Simulation summary

MACE-MPA-0 (machine-learned potential) run on CdO6Zn5 (space group P3m1), under biaxial strain of +1% in the (0001) plane finished: ΔE vs. the undeformed cell = 1.433 meV atom⁻¹, avg. in-plane stress (+ = tension) = 1.733 GPa
PBEsol run on CGaGeV (space group P3m1), P = 3 GPa finished: V/N = 14.8 Å³/atom
LDA run on BiCa6N2Si (space group Fm-3m) finished: bulk modulus B = 67 GPa
PBEsol run on Ag2AlGaS4 (space group I-4) finished: formation energy from the elements = -0.64 eV/atom
PBE run on bcc tungsten finished: V/N = 16.1 Å³/atom [lab value: volume 15.85 Å³/atom (298 K, diffraction)]
SevenNet-0 (machine-learned potential) run on Ta3VC4 (space group C2/m), R-3m order finished: V/N = 10.7 Å³/atom
vdW-DF-cx run on NbSnS2Se2 (space group P3m1) finished: calculated electronic band gap = 0.00 eV
PBE+D3(BJ) run on Sc2TeSe (space group P3m1), +0.8% biaxial strain in the (0001) plane finished: calculated electronic band gap = 0.00 eV
PBE run on In4Al4P4Sb3As (space group R3m), +1% biaxial strain in the (0001) plane finished: ΔE vs. the undeformed cell = 2.053 meV atom⁻¹, avg. in-plane stress (+ = tension) = 1.185 GPa
PET-OMat-S (machine-learned potential) run on Ga7P3Sb4 (space group R3m) finished: bulk modulus B = 53 GPa
PW91 run on AlB2GaN4 (space group Amm2), [001] axis strained uniaxially by +2% finished: electron effective mass m* = 0.49 m0
PET-MAD-S 1.6+D3(BJ) (machine-learned potential) run on AlAs3Ga2 (space group I-4m2) finished: V/N = 22.5 Å³/atom
r2SCAN run on F8PbSn, isolated sheet finished: calculated minimum vertical band gap = 2.932 eV
PBEsol run on ordered Si0.5Ge0.5 (space group P-3m1), [0001] axis strained uniaxially by -3% finished: calculated minimum vertical band gap = 0.233 eV
CHGNet 0.3.0 (machine-learned potential) run on hexagonal tungsten mononitride (space group P-6m2), under biaxial strain of -0.5% in the (11-20) plane finished: lowest optical phonon frequency at Γ (imaginary shown as negative) = 211.5 cm-1
PET-MAD-S 1.6 (machine-learned potential) run on Tl2SnGeCl6 (space group P4/mmm) finished: formation energy from the elements = -1.05 eV/atom